Calculated properties

1. monoclinic ordered Hf<sub>0.5</sub>Ti<sub>0.5</sub>O<sub>2</sub> (Pc): DFT-PBE volume 11 Å³/atom
2. orthorhombic GaAl<sub>2</sub>Sb<sub>3</sub> (Imm2): DFT-PBE volume 30 Å³/atom
3. Heusler LuCu<sub>2</sub>In: DFT-PBE volume 18 Å³/atom; vs expt.: volume = 17.24 Å³/atom (diffraction)
4. cubic BaSrMgWO<sub>6</sub> (F-43m): DFT-PBE volume 13 Å³/atom
5. rhombohedral ZnBi<sub>2</sub>Se<sub>4</sub> (R-3m): PBE+D3(BJ) volume 25 Å³/atom
6. rhombohedral BiSbS<sub>3</sub> (R3m): PET-OMat-S+D3(BJ) (machine-learned potential) volume 25 Å³/atom
7. TiSi2-type TiGe<sub>2</sub>: PET-OMat-S (machine-learned potential) volume 16 Å³/atom; vs expt.: volume = 15.97 Å³/atom (diffraction)
8. monoclinic BiAsSb<sub>6</sub>Se<sub>12</sub> (Pm): MACE-MPA-0+D3(BJ) (machine-learned potential) volume 26 Å³/atom
9. orthorhombic MgZnSnO<sub>4</sub> (Pmc2<sub>1</sub>): DFT-PBE volume 12 Å³/atom
10. rhombohedral Cd<sub>8</sub>Se<sub>4</sub>Te<sub>3</sub>S (R3m): DFT-PBE volume 32 Å³/atom
11. Al2CS (P3m1): PET-MAD-S 1.6+D3(BJ) (machine-learned potential) volume 15 Å³/atom
12. trigonal PtSeTe (P3m1): rev-vdW-DF2 volume 23 Å³/atom
13. TaNbC2 (P4/mmm): DFT-PBEsol volume 11 Å³/atom
14. orthorhombic Sb<sub>2</sub>NbAsO<sub>10</sub> (Amm2): MACE-MPA-0 (machine-learned potential) volume 16 Å³/atom
15. MnP-type PtSi: PET-OMAD-S (machine-learned potential) volume 15 Å³/atom; vs expt.: volume = 14.95 Å³/atom (diffraction)
16. tetragonal AlAsO<sub>4</sub> (I-4): DFT-PBE volume 17 Å³/atom; vs expt.: AlAsO4 (P3121): volume = 13.63 Å³/atom (293 K, diffraction)
17. trigonal PtNiAl<sub>3</sub> (P3m1): DFT-PBE volume 15 Å³/atom
18. orthorhombic GeSi<sub>5</sub> (Imm2): PET-OMAD-S (machine-learned potential) volume 20 Å³/atom
19. orthorhombic NbMo<sub>5</sub> (Cmmm): DFT (LDA) volume 15 Å³/atom
20. monoclinic FePdSi<sub>2</sub> (P2<sub>1</sub>): DFT-PBE volume 13 Å³/atom
21. Ta5NbC6 (Pmmm): PET-OMat-S (machine-learned potential) volume 11 Å³/atom
22. tetragonal K<sub>5</sub>Sr<sub>2</sub>As<sub>3</sub> (I4/mmm): PET-OMat-S+D3(BJ) (machine-learned potential) volume 35 Å³/atom
23. HgZnSe2 (P3m1): DFT-PBEsol volume 25 Å³/atom
24. ScAlN2 (P4/mmm): DFT-r2SCAN volume 10 Å³/atom
25. CaPbTi2O5S (Amm2): PBE+U volume 15 Å³/atom
26. cubic Sn<sub>3</sub>N<sub>4</sub> (I-43d): MACE-MPA-0 (machine-learned potential) volume 15 Å³/atom
27. KRb3Ni2O4 (Amm2): DFT-PBE volume 23 Å³/atom
28. orthorhombic ordered AlP<sub>0.5</sub>As<sub>0.5</sub> (Pmc2<sub>1</sub>): vdW-DF volume 23 Å³/atom
29. orthorhombic Si<sub>2</sub>N<sub>2</sub>O (Imm2): DFT-r2SCAN volume 12 Å³/atom; vs expt.: Si2N2O (Cmc21): volume = 11.76 Å³/atom (diffraction)
30. orthorhombic ordered TlSe<sub>0.5</sub>S<sub>0.5</sub> (Ima2): PET-OMat-S (machine-learned potential) volume 29 Å³/atom
31. orthorhombic BaZrTe<sub>6</sub> (Amm2): PBE+D3(BJ) volume 30 Å³/atom
32. hexagonal CoCu (P-6m2): DFT-PBE volume 11 Å³/atom